First-principles data

LiZnVO4 [No. 91]
functional: PBE+U
volume: 10.5 Å³/atom

IrPd2NiSi2 [No. 156]
functional: DFT-PBEsol
ΔHf: -0.53 eV per atom

Heusler AuCuZn2 [No. 225], +2% uniaxial strain along [111]
functional: DFT-PBE
remark: doubtful
strain energy Es: 0.620 meV atom⁻¹
uniaxial stress (tension positive): 1.684 GPa

GaAl [No. 166], -3% biaxial strain in the (0001) plane, other dimensions held
functional: PBE+D4
remark: doubtful: the k-mesh, or the interpolation on it, may be too coarse
strain energy Es: 16.72 meV atom⁻¹
average in-plane stress (tensile positive): -5.433 GPa

α-cristobalite-like CO2, -2.4% biaxial strain in the (001) plane
functional: DFT-PBEsol
calculated bandgap: 6.53 eV

TiSiS2 [No. 25]
functional: DFT (LDA)
volume: 16.2 Å³/atom

Co3Ge2 [P-6m2]
functional: DFT-PBEsol
density of states N(E) averaged over approximately EF ± 0.2 eV: 0.941 states/eV per atom
near-EF spin polarization: -31.09 %
highest spin magnetic moment among all atomic sites: 0.767 Bohr magnetons

zinc-blende AlP, +3% uniaxial strain along [001]
functional: HSE06@PBE
calculated bandgap: 2.18 eV
observed: unstrained AlP (F-43m): band gap 2.5 eV (0 K)

Ag3CuNi2Sn2 [No. 6]
functional: DFT (LDA)
calculated bandgap: 0.00 eV

cubic PbTiO3 [No. 221], started as Pmmm
functional: GW (G0W0@PBE)
calculated bandgap: 2.83 eV

α-MoGe2, -1.5% biaxial strain in the (001) plane
functional: DFT-PBEsol
volume: 15.1 Å³/atom
observed: unstrained MoGe2 (Pnma): volume 15.65 Å³/atom (diffraction)

SnGeS4 [No. 82]
functional: mBJ
remark: doubtful
hole effective mass mh* harmonically averaged over directions: 0.822 m0

SiO2 [No. 139]
functional: DFT-PBEsol
volume: 17.5 Å³/atom
observed: SiO2 (P3221): volume 13.03 Å³/atom (diffraction)

NbMoS4, 2D sheet
functional: PET-OMAD-S (machine-learned potential)
ΔHf: -1.05 eV per atom

eta-Ta2N3
functional: DFT (LDA)
density of states N(E) averaged over approximately EF ± 0.4 eV: 0.275 states/eV per atom

LiNbO3-type MnTiO3, at 8 GPa
functional: DFT-r2SCAN
net magnetization: 0.00 μB per atom

MgHgO2 [No. 156]
functional: DFT-PBE
density: 7.104 g/cc
mean NN distance: 2.078 Å
lattice parameter along the a axis: 3.429 Å
cell parameter along the c axis: 23.59 Å
average distance from the Hg site to its 4 nearest neighbors: 2.274 Å

Pt8GeSi7 [No. 6]
functional: DFT (LDA)
density of states N(E) averaged over approximately EF ± 0.4 eV: 0.255 states/eV per atom

RuCoNi2 [No. 9], -2.4% uniaxial strain along [100]
functional: DFT-r2SCAN
density of states N(E) averaged over approximately EF ± 0.2 eV: 1.059 states/eV per atom
near-EF spin polarization: -39.79 %
highest spin magnetic moment among all atomic sites: 1.970 Bohr magnetons

Cd2SeSO6 [No. 6]
functional: DFT-r2SCAN
remark: doubtful: it includes the strain energy of another functional's geometry
ΔHf: -1.20 eV per atom

K3HI2 [P4/mmm]
functional: DFT-PBE
calculated smallest direct gap: 3.597 eV

MnPt2CoB2 [No. 8]
functional: DFT-PBEsol
lattice parameter along the a axis: 7.501 Å
b lattice parameter: 4.513 Å
cell parameter along the c axis: 5.299 Å
density: 13.68 g/cc
mean NN distance: 2.106 Å
β (conventional cell): 134.6 deg

TaV4Mo [No. 216]
functional: DFT-PBEsol
volume: 14.3 Å³/atom

Zn2AsBr [P3m1], +3% biaxial strain in the (11-20) plane
functional: PET-MAD-S 1.6 (machine-learned potential)
strain energy Es: 7.221 meV atom⁻¹
average in-plane stress (tensile positive): 1.351 GPa

In3GaO6 [No. 146]
functional: vdW-DF-cx
me*: 0.15 m0

ZrNbC2 [R-3m]
functional: DFT-PBE
volume: 12.1 Å³/atom

LiPdAl2 [Fm-3m]
functional: DFT-PBE
density of states N(E) averaged over approximately EF ± 0.2 eV: 0.226 states/eV per atom
avg. Fermi velocity vF: 10.72 10⁵ m/s

NiSiC [No. 216]
functional: MACE-MPA-0 (machine-learned potential)
ΔHf: 0.70 eV per atom

TaSnTe4 [No. 187]
functional: rev-vdW-DF2
ΔHf: -0.11 eV per atom

InGaS3 [No. 161], -3% biaxial strain in the (0001) plane
functional: DFT-r2SCAN
volume: 19.4 Å³/atom

MgGeN2 [No. 156], -2% biaxial strain in the (0001) plane
functional: DFT-PBEsol
lattice parameter along the a axis: 3.145 Å
cell parameter along the c axis: 5.420 Å
density: 4.469 g/cc
mean NN distance: 1.860 Å
shortest Ge–neighbor distance in the first coordination shell: 1.752 Å
longest Ge bond length in the first coordination shell: 1.971 Å
observed: unstrained MgGeN2 (Pna21): density 4.41 g/cm³ (X-ray density, X-ray powder diffraction)

Be4I5Br3 [No. 1], -1.5% biaxial strain in the (001) plane
functional: r2SCAN+D3(BJ)
me*: 0.87 m0